Calculated properties

formula  symmetry  observed  theory  E_form [eV per atom]
silver cyanide  #160  formation enthalpy = 146 kJ/mol (298 K, tabulated standard enthalpy)  HSE06+D3  0.56
Ti3TaC4  Pm-3m  -  r2SCAN  -0.96